Calculated properties

According to hybrid DFT (HSE06), Co3Se4 [C2/m] has a largest atomic spin magnetic moment of 1.149 μ_B.

At the DFT-PBEsol level, MnP-type NiSi [Pnma] shows a mean atomic volume of 11.8 Å3/atom. When it is measured, the volume is 12.10 Å³/atom (diffraction).

At the DFT-PBE level, EuAl4(100) surface [I4/mmm] (slab thickness = 4.3 Å) shows a largest atomic spin magnetic moment of 6.633 μ_B.

At the DFT-PBEsol level, CdInGaSe4 [I-4] shows a mean atomic volume of 26.4 Å3/atom.

At the RPBE level, a Bi_Sn center (site 1 of 2) in MgCdSn2O6 [R3] (1 in every 8 substituted) shows a net spin magnetic moment per cell of 0.925 μ_B and a largest atomic spin magnetic moment of 0.134 μ_B.

At the PW91 level, TaNbAsP(010) surface [Imm2] (slab thickness = 6.9 Å) (remark: doubtful: it includes the strain energy of another functional's geometry) shows a specific surface energy of 2.37 J/m^2.

At the DFT-PBE level, a (010) slab of güggenite (MgCu2O3) (slab thickness = 14.3 Å) (remark: doubtful) shows a spin polarization near the Fermi level of -9.99 %.

According to DFT-PBE, a Sb_Mn center in MnSe [R-3m] (1 in every 14 substituted) has a calculated largest Eg near the Fermi energy of 0.602 eV and a calculated occupied-unoccupied gap of 0.000 eV. As measured, undoped MnSe (NaCl type, Fm-3m) has a band gap of 2.5 eV.